Calculated properties

compound; space group; system; lab value; theory; remark; result
Ag2PdPbO4; I-4m2; P = 4.5 GPa; -; GGA-PBEsol; -; average volume per atom 12.8 Å³/atom
IrSb3 (iridium triantimonide); Im-3; uniaxially strained by -2.4% along [111]; -; SevenNet-0 (machine-learned potential); -; frequency of the lowest Γ-point optical mode (negative values denote imaginary frequencies) 51.29 1/cm
alpha-aluminum orthoarsenate; -; -; -; DFT-LDA; -; conduction-band effective mass 0.53 m₀
ordered Sc0.5Al0.5N; C2/m; -; -; GGA-PBE; -; minimum Al–neighbor distance d_min 2.057 angstrom
Zn5In3; P3m1; -; -; GGA-PBEsol; -; "mass per unit volume 7.382 g/cc; mean NN distance 2.788 angstrom; unit-cell parameter a 3.106 angstrom; c-axis lattice parameter 18.07 angstrom; average distance from the Zn site to its 12 nearest neighbors 2.930 angstrom"
RbFeCrF6; Imma; -; -; r²SCAN; -; magnetic moment 0.00 μB per atom
Fe2Pt3Ni3; P-4m2; -1% biaxial strain in the (001) plane; -; GGA-PBEsol; -; average volume per atom 12.5 Å³/atom
WGeSi2O8; Pmmm; -; -; SCAN; -; density of states N(E) averaged over approximately E_F ± 0.4 eV 0.193 states/eV per atom
TiTaNbRu3; Pmm2; -; -; GGA-PBEsol; -; distance from niobium to the furthest atom in its first coordination sphere 3.276 angstrom
SiSn; Pmma; -1% uniaxial strain along [010]; -; DFT-LDA; -; "distance from silicon to the furthest atom in its first coordination sphere 2.566 angstrom; average lateral strain 0.249 %"
Ge3Ga2Te6; R3m; -; -; MS2; doubtful: it includes the strain energy of another functional's geometry; E_f -0.12 eV per atom
ScGaAl2N4; Pm; +4.5% biaxial strain parallel to (010); -; GW (G₀W₀@PBE); -; theoretical VBM–CBM gap 3.79 eV
BaSrTi2O6 (BST 50/50); P4/mmm; uniaxially strained by +0.5% along [001]; -; rigid-ion Morse (force field); -; average volume per atom 12.5 Å³/atom
PdZnP4; Pc; uniaxially strained by -3% along [001]; -; GGA-PBEsol; -; "distance from phosphorus to the furthest atom in its first coordination sphere 2.408 angstrom; average lateral strain 0.793 %"
TiSO5; Pnma; +1.6% biaxial strain parallel to (001); -; r²SCAN; doubtful; conduction-band effective mass 1.12 m₀
Mn5CoSb9; P4/n; -; -; GGA-PBE; -; "unit-cell parameter a 8.817 angstrom; c-axis lattice parameter 7.989 angstrom"
RuIr; R-3m; -; -; SCAN; -; "density of states N(E) averaged over approximately E_F ± 0.2 eV 0.807 states/eV per atom; average Fermi velocity 7.080 10⁵ m/s"
AgCuAl3; P3m1; -; -; EAM (force field); -; frequency of the lowest Γ-point optical mode (negative values denote imaginary frequencies) 83.93 1/cm
ordered Mg0.75Zn0.25S; Pm-3m; -0.75% biaxial strain parallel to (001); -; PET-OMAD-S+D3(BJ) (machine-learned potential); -; average volume per atom 16.2 Å³/atom
La2IrIn8; P4/mmm; +3.6% biaxial strain parallel to (001); unstrained La2IrIn8 (P4/mmm): volume = 24.79 Å³/atom (293 K, diffraction); vdW-DF-cx; -; average volume per atom 25.6 Å³/atom
VOS; Pmn21; lattice parameters set to TaOS values; -; GGA-PBEsol; doubtful; maximum local spin moment 1.078 μB
BiCrO3 (bismuth chromite); R32; uniaxial [0001] strain of -3%, laterally clamped; unstrained BiCrO3 (C2/c): saturation moment per atom = 0.01 μB (in a saturating field, approximate weak net moment of antiferromagnet, below 120 K); PBE0; -; magnetic moment 0.60 μB per atom
Zr2GeSiO8; I-4; -; -; GLLB-SC; -; harmonic mean of the directional hole effective masses 1.864 m₀
CoPt; Pm-3m; -; -; DFT-LDA; doubtful: the cell is unstable against strain in DFT; "C11 133.2 GPa; C12 304.1 GPa; C44 143.8 GPa"
NbWMo2S8; P3m1; +2.25% equibiaxial strain in (0001), other strain components zero; -; DFT-LDA; doubtful: the average over energy may be far from the value at the Fermi level itself, and can even change the other way; density of states N(E) averaged over approximately E_F ± 0.4 eV 0.194 states/eV per atom
InGaSSe; P-6m2; uniaxially strained by -2% along [1-100]; -; HSE06@PBE; -; theoretical E_g^dir 1.458 eV
Bi2S3 (bismuth sulphide); -; 2D form, biaxially strained in plane by +1%; -; GGA-PBEsol; -; "harmonic mean of the directional hole effective masses 1.450 m₀; strain-induced change in total energy 0.959 meV per atom; average in-plane stress (tensile positive) 0.407 N/m"
2H-BaMnO3; P63/mmc; at 4.5 GPa; BaMnO3 (P63/mmc) at ambient pressure: ordered moment = 1.31 μB (for Mn, 1.7 K, neutron powder diffraction); GGA-PBE; not the ground state; maximum local spin moment 2.783 μB
rhombohedral barium metatitanate; R3m; -; -; r²SCAN; doubtful; harmonic mean of the directional hole effective masses 1.210 m₀
Ni6InAs; P4/mmm; -; -; MACE-MPA-0 (machine-learned potential); without LO-TO splitting; highest phonon wavenumber at q = 0 (without LO–TO splitting) 241 1/cm
VSn2S6; P-3m1; -; -; r2SCAN+rVV10; -; magnetic moment 0.11 μB per atom
NaBaZrBiO6; F-43m; +1.2% biaxial strain parallel to (001); -; GGA-PBE; -; "mass per unit volume 6.147 g/cc; mean NN distance 2.271 angstrom; shortest center-to-vertex distance in the Ba coordination polyhedron 2.976 angstrom; distance from barium to the furthest atom in its first coordination sphere 3.001 angstrom; strain along the (001) plane normal -0.526 %"